Computed values

DFT (r2SCAN) run on ZnO in P3m1 (remark: without LO-TO splitting) finished: highest zone-center phonon frequency = 560 cm-1; vs expt.: ZnO (P63mc): highest zone-centre phonon 552 cm⁻¹ (the silent B1 mode, at 10 K, by inelastic neutron scattering, on a single crystal)
DFT (PBEsol) run on AuInPd2 in P4mm (remark: without LO-TO splitting) finished: highest zone-center phonon frequency = 174 cm-1
DFT (r2SCAN) run on A15 Cr3Pt, under an applied pressure of 6 GPa (remark: without LO-TO splitting) finished: highest zone-center phonon frequency = 267 cm-1
PET-OMAD-S+D3(BJ) (machine-learned potential) run on NaLiGa2Te4 in I-4 finished: elastic constant C11 = 44.48 GPa, elastic constant C12 = 25.96 GPa, elastic constant C13 = 26.27 GPa, elastic constant C33 = 23.89 GPa, elastic constant C44 = -1.28 GPa
optB88-vdW run on Cu2CdSnSe3Te in Cm, under biaxial strain of -1.5% in the (010) plane finished: energy relative to the unstrained cell = 3.238 meV/atom, mean in-plane stress, positive in tension = -1.236 GPa
DFT-LDA run on AlGa2PAs2 in I-4m2 finished: mean electron effective mass = 0.08 m_e
hybrid DFT (HSE06) run on Cu2CdPbO2Te2 in Fmm2, under an applied pressure of 2 GPa finished: calculated band gap = 0.00 eV
r²SCAN+D3(BJ) run on CdSn3O4 in Amm2, under biaxial strain of +2% in the (001) plane finished: lowest optical phonon at the zone centre (negative if imaginary) = 74.85 cm⁻¹
GW (G0W0@r²SCAN) run on Ga2Al3P4As in Imm2, under an applied pressure of 4 GPa finished: calculated smallest direct gap = 2.303 eV
GFN1-xTB (tight binding) run on B2NP in R3m, +4.5% equibiaxial strain in (10-10), other strain components zero finished: energy relative to the unstrained cell = 61.23 meV/atom, mean in-plane stress, positive in tension = 22.27 GPa
DFT (r2SCAN) run on Zr3Te in P4/mmm finished: density of states within about 0.2 eV of the Fermi level = 1.128 states/eV per atom, Drude plasma energy (mean over directions) = 5.513 eV, Drude plasma energy (in the basal plane) = 5.846 eV, Drude plasma energy (along c) = 4.777 eV, resistivity times mean free path, ρλ (mean over directions) = 9.292 10⁻¹⁶ Ω m², resistivity times mean free path, ρλ (in the basal plane) = 8.658 10⁻¹⁶ Ω m²
hybrid DFT (HSE06) run on NiPt3 in Pm-3m, on the lattice of TaPt3 finished: calculated band gap = 0.00 eV
DFT (r2SCAN) run on Zn3CdAs4P4 in P1 finished: hole mass (harmonic mean over directions) = 0.242 m_e, highest zone-centre vibration of the computed cell = 381.9 cm⁻¹, energy of mixing from CdAsP and ZnAsP in the I212121 structure = 5.351 meV/atom
DFT-LDA run on Mg4AuAl in I422 finished: calculated band gap = 0.00 eV
rigid-ion Morse (force field) run on Mg4ZnO5 in I4/mmm, under an applied pressure of 12 GPa finished: volume = 8.9 Å³/atom
MS-PBEl run on Ti2CGe MAX phase in P63/mmc, +1.5% biaxial strain in the (10-10) plane finished: volume = 13.6 Å³/atom
DFT (r2SCAN) run on TaW3Mo4 in Pmmm finished: volume = 16.0 Å³/atom
PET-OMat-S+D3(BJ) (machine-learned potential) run on Ga2AlAs3 in I-4m2, under an applied pressure of 0.5 GPa finished: mean lattice thermal conductivity at 300 K = 30.09 W/(m K), lattice thermal conductivity across the c axis at 300 K = 32.54 W/(m K), lattice thermal conductivity along the c axis at 300 K = 25.20 W/(m K), mean lattice thermal conductivity at 300 K with a single isotope of each element = 30.53 W/(m K)
r²SCAN+SOC run on Hf2MoPd in Cmmm finished: density of states within about 0.4 eV of the Fermi level = 0.649 states/eV per atom
SevenNet-l3i5 (machine-learned potential) run on Ba3Sc4O9 in R-3m (remark: without LO-TO splitting) finished: highest zone-center phonon frequency = 702 cm-1
PET-OMat-S (machine-learned potential) run on Ga3VO7 in R3m finished: bulk modulus = 128 GPa
AM05 run on Al2BP3 in I-4m2 finished: mean electron effective mass = 0.33 m_e
MACE-MPA-0 (machine-learned potential) run on Sc2TiZnC in P4/mmm finished: shear modulus (Hill average) = 60.42 GPa, Young's modulus (Hill average) = 148.9 GPa, elastic constant C11 = 171.0 GPa, elastic constant C12 = 35.17 GPa, elastic constant C13 = 53.86 GPa, elastic constant C33 = 216.0 GPa
SevenNet-0 (machine-learned potential) run on La2YCuO6 in P2/m finished: volume = 14.4 Å³/atom
N12 run on Cu4SnPbTe6 in Cm finished: formation energy = -0.08 eV/atom
r²SCAN+D3(BJ)-ATM run on Sc2SeS2 in Pm finished: volume = 22.5 Å³/atom
MACE-MPA-0+D3(BJ) (machine-learned potential) run on Ag2ZnTiS3Te in Cm finished: lowest optical phonon at the zone centre (negative if imaginary) = 47.66 cm⁻¹
MACE-MPA-0 (machine-learned potential) run on IrNiCuAl in F-43m finished: lowest optical phonon at the zone centre (negative if imaginary) = 155.8 cm⁻¹
DFT (r2SCAN) run on AlSn3Cu2 in Fmm2, -2.4% uniaxial strain along [010] finished: lowest optical phonon at the zone centre (negative if imaginary) = 72.48 cm⁻¹
PET-OMat-S (machine-learned potential) run on Sr2HfO4 in Pbam (remark: without LO-TO splitting) finished: highest zone-center phonon frequency = 615 cm-1
DFT (r2SCAN) run on IrNiGeSi in Pmn21 finished: density of states within about 0.2 eV of the Fermi level = 0.159 states/eV per atom
PET-OMat-S+D3(BJ) (machine-learned potential) run on 2H beta-GaSe, under uniaxial strain of -1.5% in the [1-100] direction finished: lowest optical phonon at the zone centre (negative if imaginary) = 18.15 cm⁻¹